Simulation summary

10H-carborundum in P3m1, at 8 GPa by DFT-HSE06 -> theoretical bandgap 2.93 eV; vs experiment: SiC (6H, P63mc) at ambient pressure: band gap 3.03 eV (0 K, indirect)
TiW2Sn intermetallic in Ama2 by DFT-r2SCAN (remark: doubtful) -> λ 0.246, electronic mean free path at room temperature 6.952 nm
wurtzite cadmium monosulfide in P63mc, -0.75% uniaxial strain along [1-100] by DFT-PBEsol (remark: without LO-TO splitting) -> highest-frequency Γ mode without LO–TO splitting 298 1/cm; vs experiment: CdS (F-43m): highest zone-centre phonon 246 cm⁻¹ (film, 4.1 nm, 100 K, in situ resonant Raman)
titanium tantalum carbide (TiTa2C3) in C2/m by DFT-PBEsol -> average volume per atom 10.6 Å³ per atom
cesium barium bromide (CsBaBr3) in Pnma by PET-OMat-S (machine-learned potential) -> compression modulus 14 GPa
Pb3PtSeTe3 in R3m by DFT-HSE06 -> theoretical bandgap 0.00 eV
strontium pyroantimonate in Imma, -2.4% biaxial strain in the (001) plane by DFT-r2SCAN (remark: without LO-TO splitting) -> highest-frequency Γ mode without LO–TO splitting 831 1/cm
Hf2N2S in Immm by DFT-r2SCAN -> formation enthalpy -2.04 eV atom⁻¹
ordered SrTe0.25Se0.75 in P4/mmm by MS-PBEl -> effective mass of electrons 0.38 m0
NiCuSn2 in P-3m1 by DFT-HSE06 -> theoretical bandgap 0.00 eV
KB2NbO6 in R-3 by DFT-PBEsol -> theoretical bandgap 2.80 eV
BaSrTiSe4 in P21/m by DFT-PBEsol -> compression modulus 32 GPa
Zn5S2Se2Te in R3m, +1.5% biaxial strain in the (10-10) plane by r²SCAN+D3(BJ) -> E_strained − E_unstrained 3.788 meV per atom, average in-plane stress (tensile positive) 1.803 GPa
vanadium niobium nitride (VNb4N5) in P-6m2 by HISS -> theoretical bandgap 0.00 eV
beryllium dicarbide in P42/mnm by rVV10 (remark: without LO-TO splitting) -> highest-frequency Γ mode without LO–TO splitting 1932 1/cm
Zr5HfC3N3 in P3m1 by r²SCAN+SOC -> electronic density of states near the Fermi level (within about 0.4 eV) 0.237 states/eV per atom
mercury aluminum indium selenide (HgAlInSe4) in I-4 by DFT-PBEsol -> effective mass of electrons 0.11 m0
hexagonal WC in P-6m2, +3% biaxial strain in the (11-20) plane by PET-MAD-S 1.6 (machine-learned potential) -> lowest zone-center optical phonon frequency (negative if imaginary) 523.0 1/cm
calcium cadmium oxide (CaCd7O8) in P3m1 by DFT-PBEsol -> shear modulus (VRH average) 15.73 GPa, VRH Young's modulus 44.72 GPa, elastic stiffness coefficient c11 135.7 GPa, elastic stiffness coefficient c12 102.8 GPa, elastic stiffness coefficient c13 88.63 GPa
rubidium gold hydride (Rb2AuH5) in I4mm by DFT-r2SCAN -> lowest zone-center optical phonon frequency (negative if imaginary) 63.51 1/cm, one-third of the trace of the high-frequency dielectric tensor 2.958, isotropically averaged refractive index n(λ → ∞) 1.720
Sr2PtAl2Ga intermetallic in P-6m2 by DFT-PBEsol -> electronic density of states near the Fermi level (within about 0.2 eV) 0.687 states/eV per atom
ordered CsK1.5Na0.5H2F in C2 by DFT-r2SCAN -> theoretical bandgap 3.55 eV
Mn4CoPd intermetallic in P4/mmm by DFT-PBEsol (remark: doubtful) -> average volume per atom 12.2 Å³ per atom
CdPb4S3Se2 in I4mm, on the lattice of Pb4MgS3Se2 by DD-r²SCANH -> theoretical lowest direct band-gap energy E_dir 1.131 eV
Ti3TaCN in Cm by DFT-HSE06 -> theoretical bandgap 0.00 eV
BaZn2GeGa in I4mm by SevenNet-0 (machine-learned potential) -> formation enthalpy -0.40 eV atom⁻¹
SnBe3S2Te2 in P3m1, at 6 GPa by DFT-r2SCAN -> cell parameter a 3.444 Å, cell length c 14.80 Å, ρ 5.079 g/cm^3, average nearest-neighbor distance 2.209 Å, average Be-site bond length (4 nearest neighbors) 2.186 Å
bismuth selenide bromide in P63mc by r²SCAN+D3(BJ)+SOC -> average volume per atom 31.7 Å³ per atom
magnesium aluminum telluride (MgAl2Te4) in I422 by DFT-PBEsol -> lowest zone-center optical phonon frequency (negative if imaginary) -97.86 1/cm
sodium hexafluorostannate(IV) in P-31m by SG4 -> lowest zone-center optical phonon frequency (negative if imaginary) 64.59 1/cm, one-third of the trace of the high-frequency dielectric tensor 1.987, isotropically averaged refractive index n(λ → ∞) 1.410, Δn (n_e − n_o) 0.004
K2Na3H5 in C2/m by DFT-r2SCAN -> effective mass of electrons 0.57 m0
TaNb4CN4 in P-6m2 by HSE12s+SOC -> electronic density of states near the Fermi level (within about 0.2 eV) 0.224 states/eV per atom